Calculated properties

In the lab, KSbZn (P63/mmc) shows a volume of 31.24 Å³/atom (diffraction). r²SCAN+rVV10 predicts that KSbZn [No. 194] has a volume of 30.4 Å³/atom.

DFT (r2SCAN) predicts that Nb4NiSi [No. 124] has a root-mean-square Fermi velocity of 2.20 10⁵ m/s.

DFT (r2SCAN) gives Cs2LiLuI6 [Fm-3m] a calculated band gap of 3.73 eV.

DFT (r2SCAN) gives F6LiSb [No. 225] (remark: without LO-TO splitting) a highest zone-center phonon of 665 cm-1.

PBEsol, Reuss's bound at 300 K predicts that Al3In [No. 221] has a Reuss bulk modulus at 300 K by PBEsol of 58 GPa.

r²SCAN+rVV10 predicts that a (100) slab of half-Heusler RhSbZr has a surface energy of 2.02 J/m2.

Experimentally, InTe (I4/mcm) has a formation enthalpy of -17.2 kcal/mol (298 K). r²SCAN+rVV10 gives InTe [No. 225] a formation energy of -0.39 eV/atom.

r²SCAN+rVV10 gives Ca2BiI [R-3m] a lowest optical vibration at Γ of 48 cm⁻¹ and a highest vibration at Γ, with the longitudinal shift of 202 cm⁻¹.

r²SCAN, harmonic predicts that antifluorite Li2Te [Fm-3m] has a ratio of the lowest phonon gap's upper edge to its lower (1 if there is no gap) by r2SCAN of 2.08, a top of the phonon spectrum by r2SCAN of 399 cm⁻¹ and a lowest optical phonon at Γ (negative if imaginary) by r2SCAN of 250 cm⁻¹.

Experimentally, HgPt (P4/mmm) has a volume of 16.88 Å³/atom (diffraction). DFT (r2SCAN) gives HgPt [No. 166] a volume of 18.1 Å³/atom.

As measured, F6K2Ti (P-3m1) has a refractive index of 1.475 (at 589 nm). r²SCAN, of the electrons alone, at long wavelengths predicts that F6K2Ti [No. 164] has a birefringence of 0.018 and a refractive index of 1.510.

DFT (r2SCAN) gives CeNiAl2 [Cmcm] a calculated band gap of 0.00 eV.

DFT (r2SCAN) predicts that AgSe2Y [No. 156] has a volume of 26.4 Å³/atom.

DFT (r2SCAN) gives A15 AlNb3 a magnetic moment of 0.00 μB/atom.

DFT (PBEsol) gives Ni2ZrAl [Fm-3m] a rise of pressure for each kelvin at fixed volume and 300 K by PBEsol of 5.69 MPa/K.

DFT (r2SCAN) gives LiNiH3 [Pm-3m] (remark: the magnetic order is undecided) a magnetic moment of 0.00 μB/atom.

In experiments on Ba3ZnNb2O9 (P-3m1), the density is 6.511 g/cm³ (1:2 ordered hexagonal perovskite, theoretical density from lattice parameters). DFT (r2SCAN) gives Ba3ZnNb2O9 [P-3m1] a density of 6.49 g/cm³, an energy above competing phases of -24 meV/atom and a cohesive energy of 6.06 eV/atom.

DFT (r2SCAN) gives Rh2ZnB2 [I4/mmm] a formation energy of -0.36 eV/atom.

isotropic Eliashberg theory in r²SCAN predicts that H2Ta [No. 225] has a superconducting temperature by isotropic Eliashberg theory of 7.1 K.

r²SCAN+D4 gives FeOCl-type ClHfN a hole mass in the lightest direction of 0.37 mₑ, a holes' distance to the next band at their edge of 1.10 eV and a mean hole mass within the layers of 0.40 mₑ.

r²SCAN+rVV10 predicts that LaRbSe2 [No. 166] has a density of 4.70 g/cm³, an energy above competing phases of -143 meV/atom and a cohesive energy of 4.69 eV/atom.

DFT (r2SCAN) predicts that Th2CN [R-3m] has a volume of 18.4 Å³/atom.

DFT (r2SCAN) gives LiHg3 [P63/mmc] a volume of 21.5 Å³/atom.

DD-RSH-CAM with spin-orbit coupling gives K2O3Pb [No. 36] a calculated excess of the least direct gap over the band gap by DD-RSH-CAM of 0.00 eV.